{"formula": "Ag3UO4", "sg": "I4/mmm, no. 139", "xc": "DFT-PBEsol", "formation enthalpy [eV per atom]": -1.30}
{"formula": "M'-type YTaO4", "case": "+3% shear, axes [010] and [100]", "xc": "DFT-PBEsol", "strain energy E_s [meV/atom]": 2.476, "shearing stress (τ) [GPa]": 2.183}
{"formula": "Cs2BaCd2Se4", "sg": "C2/m, no. 12", "case": "+1.2% axial strain in the [100] direction", "xc": "DFT-HSE06", "calculated VBM–CBM gap [eV]": 2.38}
{"formula": "TaIrCoNi", "sg": "I-4m2", "xc": "MACE-MPA-0 (machine-learned potential)", "formation enthalpy [eV per atom]": -0.35}
{"formula": "ordered AlI0.5Cl0.5Br2", "sg": "P1, no. 1", "xc": "HSE06+D3(BJ)", "average electron effective mass [m₀]": 0.76}
{"formula": "BaTaO3", "sg": "Cmmm, no. 65", "case": "at the lattice parameters of SrTaO3", "xc": "DFT-PBEsol", "electrical resistivity at 300 K [micro-ohm cm]": 7.7}
{"formula": "BaPAs", "sg": "P21/m, no. 11", "xc": "HSEsol", "remark": "doubtful: it relaxed to a cell whose proportions differ from the given one's by over 8%", "mean atomic volume [Å³/atom]": 26.5}
{"formula": "anhydrite (CaSO4)", "sg": "Cmcm", "case": "-1.6% uniaxial strain along [100]", "xc": "DFT-r2SCAN", "remark": "without LO-TO splitting", "top zone-centre optical mode [cm^-1]": 1157, "experiment": "unstrained CaSO4 (Cmcm): highest zone-centre phonon 1160 cm⁻¹ (Raman)"}
{"formula": "LaVO4", "sg": "I41/a", "case": "at 1.5 GPa", "xc": "DFT-PBEsol", "static ε_r": 18.2}
{"formula": "CsInCdBr6", "sg": "P312, no. 149", "xc": "DFT-PBEsol", "calculated minimum direct band gap [eV]": 2.755}
{"formula": "BaMgAu2", "sg": "R-3m, no. 166", "xc": "DFT (LDA)", "mean atomic volume [Å³/atom]": 25.3}
{"formula": "CN", "sg": "Pnnm, no. 58", "xc": "DFT-r2SCAN", "unit-cell parameter a [Å]": 3.937, "lattice parameter b [Å]": 5.296, "lattice parameter c [Å]": 2.366, "mass density [g cm⁻³]": 3.502, "avg. NN distance r_NN [Å]": 1.428, "minimum first-shell distance around N [Å]": 1.428, "experiment": "a = 3.935 Å (single crystal, synchrotron single-crystal XRD, on the paper's own axes)"}
{"formula": "LaBiO4", "sg": "C2/c, no. 15", "xc": "DD-r²SCANH", "calculated VBM–CBM gap [eV]": 3.02}
{"formula": "MgAlSiN3", "sg": "P21", "xc": "HSEsol", "polycrystalline shear wave velocity [km/s]": 6.083, "Debye temperature derived from elastic moduli [K]": 922.0}
{"formula": "Y2S2Te", "sg": "P-3m1", "xc": "DFT-r2SCAN", "average electron effective mass [m₀]": 0.61}
{"formula": "CaYLiS3", "sg": "C2/m", "xc": "DFT-HSE06", "calculated VBM–CBM gap [eV]": 2.46}
{"formula": "BeZn3S4", "sg": "R3m, no. 160", "xc": "DFT-PBEsol", "mean atomic volume [Å³/atom]": 17.9}
{"formula": "NaK2Br3", "sg": "I4/mmm, no. 139", "case": "at the lattice parameters of NaK2Cl3", "xc": "DFT-HSE06", "calculated minimum direct band gap [eV]": 5.826}
{"formula": "YScAu2Ge2", "sg": "P3m1, no. 156", "case": "+1.6% (0001) biaxial strain, out-of-plane dimension fixed", "xc": "DFT-r2SCAN", "remark": "doubtful: the average over energy may be far from the value at the Fermi level itself, and can even change the other way", "electronic density of states near the Fermi level (within about 0.2 eV) [states/eV per atom]": 0.284}
{"formula": "NaMg2InSe3S", "sg": "Cm, no. 8", "xc": "DFT-PBEsol", "formation enthalpy [eV per atom]": -1.01}
{"formula": "Ba4Zr3PbO12", "sg": "Im-3m, no. 229", "case": "+0.8% axial strain in the [111] direction", "xc": "DFT-HSE06", "remark": "without LO-TO splitting", "top zone-centre optical mode [cm^-1]": 767}
{"formula": "Cs4H3Br", "sg": "Pmmm, no. 47", "xc": "DFT (LDA)", "mean atomic volume [Å³/atom]": 33.7}
{"formula": "Ti6Si2C", "sg": "P-62m, no. 189", "xc": "DFT-r2SCAN", "calculated VBM–CBM gap [eV]": 0.00}
{"formula": "BiAlF6", "sg": "R-3", "case": "on the lattice of BiGaF6", "xc": "DFT-HSE06", "calculated VBM–CBM gap [eV]": 7.07}